We ran PBEsol on MgZnSi₂O₆ (space group No. 8) (-1% [010] uniaxial strain) and found that its lattice constant a is 12.80 Å, its b-axis length is 2.869 Å, its cell parameter along the c axis is 5.613 Å, its volumetric mass density is 3.956 g cm⁻³, its average nearest-neighbor distance is 1.703 Å and its shortest bond length from Si to its first coordination sphere is 1.601 Å.
We ran SevenNet-0+D3(BJ) (machine-learned potential) on In₂AlN₃ (space group No. 156) ((101̄0) in-plane biaxial strain of -1%) and found that its strain energy Es is 2.194 meV atom⁻¹ and its average in-plane stress (σxx + σyy)/2 (tensile > 0) is -2.556 GPa.
We ran SCAN on inverse Heusler Mn2CoGe (space group F-43m) (+1% uniaxial strain along [001], other dimensions held) (remark: doubtful) and found that its magnetization M is 0.8 Bohr magnetons per atom. In the lab, unstrained Mn2CoGe (F-43m) shows a saturation moment per atom of 0.7475 μB (polycrystal, 5 K, SQUID).
We ran PBE on Ga₅PAs₂Sb₂ (space group No. 8) and found that its atomic volume is 25 Å3/atom.
We ran HSE06 on SnSi₂O₆ (space group No. 5) and found that its calculated band-gap energy is 5.2 eV.
When Fe₃Co₇ (space group No. 38) ((001) in-plane biaxial strain of +2%) is calculated with PBEsol, the atomic volume is 11 Å3/atom.
When a sheet of WMoSe4 (+0.8% uniaxial strain along a shortest lattice vector) is calculated with PBEsol, the E_vac − E_CBM is 3.7 eV.
When Al₅InN₆ (space group No. 157) is calculated with GW (G₀W₀@PBE), the calculated band-gap energy is 4.2 eV.
When Sc3Ga2AlN6 (space group Cm) is calculated with r2SCAN, the harmonic average of the effective mass of holes over crystal directions is 0.650 m₀.
When wurtzite CdSe is calculated with PBEsol, the lattice constant a is 4.296 Å, the cell parameter along the c axis is 7.012 Å, the volumetric mass density is 5.672 g cm⁻³, the average nearest-neighbor distance is 2.629 Å, the shortest bond length from Cd to its first coordination sphere is 2.629 Å and the longest Cd–X distance (X = first-shell neighbor) is 2.634 Å. Experiment gives it a = 4.3, c = 7.011 Å (hexagonal, 297 K) and a density of 5.67 g/cm³ (hexagonal).
When ScAlB₂N₄ (space group No. 1) (P1-type order, 56% pairs of dissimilar atoms) is calculated with PBEsol (remark: doubtful: the cells may differ in a second way, such as a distortion that only some of them made, so their differences needn't come from the stated change), the energy relative to the ordered Pm structure is -224.8 meV atom⁻¹.
We ran PBEsol on Ge2SiN4 (space group I-42d) (+2% biaxial strain in the (001) plane, other dimensions held) and found that its average nearest-neighbor distance is 1.793 Å, its shortest bond length from Ge to its first coordination sphere is 1.872 Å and its longest Ge–X distance (X = first-shell neighbor) is 1.877 Å.
When Al2SbAs (space group P-4m2) is calculated with SevenNet-l3i5 (machine-learned potential), the atomic volume is 27 Å3/atom.
When a sheet of HfSnSeS3 is calculated with PBE, the work function Φ is 6.4 eV.
When In3V2As3 (space group R32) is calculated with PBEsol, the density of states within about 0.2 eV of the Fermi energy is 0.505 states/eV per atom, the electron spin polarization in an energy window around EF is 24.99 % and the maximum spin magnetic moment on a single atom is 1.909 μB.
When Al₃GaP₄ (space group No. 8) (+1.2% [010] uniaxial strain) is calculated with PBEsol (remark: without LO-TO splitting), the top zone-centre optical mode is 431 cm⁻¹.
We ran PBE+D3(BJ) on Mo2S3Se (space group P-6m2) and found that its formation energy per atom is -0.9 eV/atom.
When CoNiSn₂ (space group No. 25) (-1.2% [100] uniaxial strain) is calculated with LDA, the density of states within about 0.2 eV of the Fermi energy is 0.612 states/eV per atom, the average band velocity magnitude at EF is 2.993 10⁵ m/s, the electron spin polarization in an energy window around EF is -41.27 % and the maximum spin magnetic moment on a single atom is 0.356 μB.
When Pb2ScTaO6 (space group Amm2) is calculated with SevenNet-0 (machine-learned potential) (remark: without LO-TO splitting), the top zone-centre optical mode is 722 cm⁻¹. As measured, Pb2ScTaO6 (Fm-3m) has a highest zone-centre phonon of 823 cm⁻¹ (single crystal, Raman scattering).
We ran PBEsol on SnCd₃Se₂Te₂ (space group No. 6) and found that its density of states within about 0.2 eV of the Fermi energy is 0.265 states/eV per atom.
When BaTaO₃ (space group No. 221) is calculated with SCAN, the atomic volume is 14 Å3/atom.
We ran HSE06 on SnGeS₂ (space group No. 1) and found that its calculated band-gap energy is 1.5 eV.
When TlFeO₃ (space group No. 167) (spin-polarized, FM) is calculated with LAK, the density of states within about 0.2 eV of the Fermi energy is 0.185 states/eV per atom, the electron spin polarization in an energy window around EF is 16.52 % and the maximum spin magnetic moment on a single atom is 4.157 μB.
When CdZn₂Te₃ (space group No. 20) ((100) in-plane biaxial strain of +1.5%) is calculated with r2SCAN, the longest Zn–X distance (X = first-shell neighbor) is 2.680 Å and the strain along the (100) plane normal is -1.790 %.